DFT results

compound	symmetry	system	measured	functional	remark	result
CuBO2	I-42d	temperature: 300	-	r2SCAN+U	-	lattice thermal conductivity along c at 300 K by the Boltzmann equation in r2SCAN+U 11.10 W/(m K)
LuCuO$_{3}$	Pbcm, orthorhombic	-	-	r2SCAN+U+rVV10	-	calculated least direct gap 1.27 eV; calculated band gap with spin-orbit coupling 0.93 eV
Mg$_{2}$Ga$_{4}$Sn	I4/mmm, tetragonal	-	-	DFT (r2SCAN)	-	density 5.27 g/cm³; energy above competing phases 37 meV/atom; cohesive energy 2.67 eV/atom; states at Fermi level 0.25 per eV per atom
Ta$_{2}$VO$_{6}$	P4$_{2}$/mnm, tetragonal	double counting: following, bands: r2scan, kelvin: 600, wavelength: 633	-	r2SCAN+DMFT at 600 K with no U on the anions	-	gap of the paramagnet in DMFT's optics 2.0 eV; reflectance at 633 nm by DMFT 18 %; absorption coefficient at 633 nm by DMFT 0.0 per μm; photon energy at which an insulator's absorption reaches 5 per μm by DMFT 2.3 eV; solar absorptance of a 200 nm film by DMFT 24 %
NaGaSnN$_{2}$	P6$_{3}$mc, hexagonal	-	-	hybrid DFT (HSE06)	-	calculated least direct gap 2.12 eV; density 5.51 g/cm³; energy above competing phases 152 meV/atom
YPtSb	F-43m	temperature: 900, bands: hse06, carriers: holes, doping: 19	-	strained cells' levels (r2SCAN, without spin-orbit coupling)	-	holes' deformation potential 2.1 eV
RbCrV$_{3}$O$_{8}$	Cm, monoclinic	-	-	r2SCAN+U	-	bulk modulus 158 GPa
ScHf$_{2}$ZrC$_{3}$N	R3m, rhombohedral	-	-	DFT (r2SCAN)	-	formation energy -1.3 eV/atom
Zn$_{2}$W$_{3}$O$_{8}$	P2$_{1}$3, cubic	-	-	r2SCAN+U	-	density 8.81 g/cm³; energy above competing phases 117 meV/atom
ordered GeTe$_{0.75}$S$_{0.25}$	R$\bar{3}$m, rhombohedral	temperature: 600, bands: hse06, carriers: electrons, doping: 19	-	strained cells' stresses (r2SCAN+rVV10)	-	longitudinal modulus, as AMSET was given it 53 GPa
Ba2OS	R-3m	-	-	r2SCAN+rVV10	-	density 5.11 g/cm³; energy above competing phases 85 meV/atom; cohesive energy 5.15 eV/atom
Ruddlesden–Popper Sr$_{3}$Sn$_{2}$O$_{7}$	Cmc2$_{1}$, orthorhombic	-	Sr3Sn2O7 (Cmcm): volume 14.12 Å³/atom (diffraction)	DFT (r2SCAN)	-	volume 14 Å³/atom
CaTiAu$_{2}$Sn$_{2}$	I$\bar{4}$2d, tetragonal	-	-	DFT (r2SCAN)	-	bulk modulus 89 GPa
TiAu4	I4/m	-	-	DFT (r2SCAN)	-	volume 17 Å³/atom
TlBi(CO$_{3}$)$_{2}$	P2$_{1}$, monoclinic	-	-	hybrid DFT (HSE06)	-	calculated band gap 4.8 eV
MnAl$_{4}$C$_{2}$	C2/m, monoclinic	-	-	DFT (r2SCAN)	-	bulk modulus 106 GPa
ZnInGeN$_{3}$	C222$_{1}$, orthorhombic	-	-	r2SCAN+rVV10	-	calculated band gap 1.1 eV
tin diselenide	R$\bar{3}$m, rhombohedral	-	-	r2SCAN+rVV10	-	shear modulus 19 GPa; Young's modulus 48 GPa
LiNiPdSb	P4/nmm, tetragonal	-	-	isotropic Eliashberg theory in r2SCAN	-	superconducting temperature by isotropic Eliashberg theory in r2SCAN 1.2 K
2H-copper indium oxide	P6$_{3}$/mmc, hexagonal	-	-	r2SCAN+U	-	formation energy -1.4 eV/atom
Ni$_{2}$Be	Pnma, orthorhombic	-	-	DFT (r2SCAN)	the magnetic order is undecided	largest atomic moment 0.16 μB; magnetisation 0.09 T; size of the spin polarisation at Fermi level 48 %; lead of parallel spins over the best other order 0.0 meV per magnetic atom
AlSiHSe	P$\bar{3}$m1, trigonal	temperature: 300	-	r2SCAN+rVV10	-	lattice thermal conductivity in r2SCAN with dispersion forces at 300 K in the best direction 9.6 W/(m K); mean lattice thermal conductivity with one isotope of each element at 300 K by the Boltzmann equation in r2SCAN 6.88 W/(m K); share of the heat-carrying phonons' scattering that is by four-phonon collisions at 300 K by the Boltzmann equation in r2SCAN 16.4 %; free path beyond which half of the heat is carried at 300 K by the Boltzmann equation in r2SCAN 26.8 nm
LiGaGe$_{2}$N$_{4}$	Pmn2$_{1}$, orthorhombic	temperature: 300	-	Boltzmann equation in PET-MAD, on a structure that the potential relaxed and DFT didn't	-	mean lattice thermal conductivity at 300 K by the Boltzmann equation in a learned potential 63.09 W/(m K); lattice thermal conductivity in its best direction at 300 K by the Boltzmann equation in a learned potential 68.86 W/(m K); lattice thermal conductivity in its worst direction at 300 K by the Boltzmann equation in a learned potential 52.13 W/(m K); ratio of the best direction's lattice thermal conductivity to the worst's at 300 K by the Boltzmann equation in a learned potential 1.32; mean lattice thermal conductivity with one isotope of each element at 300 K by the Boltzmann equation in a learned potential 69.76 W/(m K); mean width of the phonons, as a share of their frequency, at 300 K by the Boltzmann equation in a learned potential 0.33 %
HgZnS2	R3m	-	-	hybrid DFT (HSE06)	-	formation energy -0.6 eV/atom
Zn$_{7}$(CN$_{2}$)$_{6}$(OH)F	Imm2, orthorhombic	-	-	r2SCAN+rVV10	-	magnetic moment 0.0 μB/atom
CaScAsF$_{2}$	P3m1, trigonal	-	-	DFT (r2SCAN)	-	static dielectric constant 20
MgS2	Pa-3	-	-	TASK	-	calculated excess of the least direct gap over the band gap in TASK 0.00 eV
MgHf$_{2}$CoNi$_{2}$Sb$_{2}$As	P3m1, trigonal	-	-	r2SCAN with the gap of HSE06, with independent particles	-	film's extinction coefficient k at 365 nm 2.14; film's refractive index n at 365 nm 3.94
CuSn$_{4}$Se$_{4}$I	P3m1, trigonal	-	-	HSEsol	-	volume 27 Å³/atom
Mg$_{5}$Pd$_{5}$Sb	Pmm2, orthorhombic	-	-	r2SCAN+rVV10	-	density 6.84 g/cm³; energy above competing phases 64 meV/atom; cohesive energy 3.72 eV/atom; states at Fermi level 0.36 per eV per atom
Ta$_{4}$N$_{5}$	I4/m, tetragonal	(001) surface	-	DFT (r2SCAN)	-	work function 2.9 eV
Bi8Zr3Ti5O28	P1	(101) surface	-	DFT (r2SCAN)	-	surface energy 0.9 J/m2